Computed values

[r2SCAN] Ti4Nb5Cu (R-3m): magnetization M = 0.0 μ_B/atom
[PBE] cubic Cs2BeF4 (Fd-3m, no. 227): calculated smallest direct gap = 4.16 eV
[PBE] BeB2O4 (Pc): average volume per atom = 7 Å³/atom
[HSE06] Sr2MgMoO6 (I4/m): calculated bandgap energy = 3.6 eV [experiment: band gap = 2.7 eV (powder, diffuse reflectance)]
[r²SCAN linear response] FeGaAs2 (I-42d): energy width of the spin-wave dispersion from a linear-response (LR) calculation = 163 meV, Curie-Weiss temperature from linear response = -951 K, spin-wave velocity vsw from linear-response theory = 68.8 km/s
[r2SCAN] rhombohedral Ag2Sr(CO3)2 (R-3m, no. 166): crystal density = 4.67 g cm⁻³, ΔE vs. competing phases = 110 meV atom⁻¹, E_coh per atom = 5.09 eV/atom
[rev-vdW-DF2] tetragonal LaSbTe (P4/nmm, no. 129): formation energy from the elements = -1.3 eV/atom
[r²SCAN+U fit to orders, mean field] triclinic FeTcF7 (P-1, no. 2), transition: Néel: mean-field Néel temperature T_N from energy mapping = 313 K
[r2SCAN] orthorhombic LaNiSn (Pnma, no. 62): crystal density = 7.81 g cm⁻³, ΔE vs. competing phases = 3 meV atom⁻¹, E_coh per atom = 4.60 eV/atom, electronic density of states at the Fermi level N(EF) = 0.68 per eV per atom
[r²SCAN+rVV10] monoclinic As2PoTe2 (C2/m, no. 12): calculated bandgap energy = 0.2 eV
[PBE] PrScGe (I4/mmm): crystal density = 5.64 g cm⁻³, ΔE vs. competing phases = -14 meV atom⁻¹, electronic density of states at the Fermi level N(EF) = 0.85 per eV per atom
[r²SCAN+U] monoclinic RbAgTiF7 (P21, no. 4): magnetization M = 0.0 μ_B/atom
[HSE06] tetragonal Ca2BeN2 (I4/mmm, no. 139): calculated smallest direct gap = 2.10 eV
[r²SCAN+rVV10] tetragonal RbVN2 (P4/nmm, no. 129): bulk elastic modulus = 76 GPa
[PBEsol] cubic ThIn (Fd-3m, no. 227): formation energy from the elements = 0.2 eV/atom
[r²SCAN+U] triclinic Ca6Ti6GeF40 (P1, no. 1): formation energy from the elements = -3.8 eV/atom
[r2SCAN] Li2CdSn (F-43m): magnetization M = 0.0 μ_B/atom
[r2SCAN] trigonal IrGe4 (P3121, no. 152): average volume per atom = 18 Å³/atom
[r2SCAN] orthorhombic SrO (Imm2, no. 44) (remark: the magnetic order is undecided): largest local moment = 0.16 μ_B, magnetization = 0.00 T, absolute value of the spin polarization at EF = 70 %, magnetic energy difference ΔE = E_other − EFM (lowest-energy other order) = 0.0 meV per magnetic atom
[r2SCAN] tetragonal BaReIr5P2 (I4/mmm, no. 139), non-spin-polarized: formation energy from the elements = -0.6 eV/atom
[HSE06] triclinic Cs2AgBSe4 (P-1, no. 2): calculated bandgap energy = 2.3 eV
[r²SCAN+rVV10] orthorhombic SnCl2 (Pmn21, no. 31): average volume per atom = 29 Å³/atom [experiment: SnCl2 (Pnma): volume = 26.49 Å³/atom (diffraction)]
[LDA] hexagonal CoSe (P63/mmc, no. 194): crystal density = 8.46 g cm⁻³, electronic density of states at the Fermi level N(EF) = 0.86 per eV per atom [experiment: density = 7.647 g/cm³ (B8)]
[r²SCAN+rVV10] orthorhombic BiCdO2I (Amm2, no. 38): magnetization M = 0.0 μ_B/atom
[r2SCAN] Ca5Ge3H (I4/mcm): formation energy from the elements = -0.7 eV/atom
[HSE06] tetragonal AgAlS2 (P-4m2, no. 115): average volume per atom = 21 Å³/atom [experiment: AgAlS2 (P3m1): volume = 18.14 Å³/atom (diffraction)]
[r²SCAN+U] orthorhombic NaMnCrO4 (Imma, no. 74): average volume per atom = 11 Å³/atom
[r2SCAN] CuAl (P4/mmm): average volume per atom = 13 Å³/atom [experiment: CuAl (C2/m): volume = 14.03 Å³/atom (diffraction)]
[r²SCAN+U+rVV10] tetragonal Rb2MoBr6 (P4/mnc, no. 128): formation energy from the elements = -1.3 eV/atom
[r²SCAN+rVV10] orthorhombic AcSb2 (Cmce, no. 64): calculated bandgap energy = 0.0 eV
[r2SCAN] tetragonal MnO (P42/mnm, no. 136): calculated smallest direct gap = 0.73 eV
[r²SCAN+rVV10] orthorhombic CsBaBi (Pnma, no. 62): crystal density = 5.38 g cm⁻³, ΔE vs. competing phases = -40 meV atom⁻¹, E_coh per atom = 2.78 eV/atom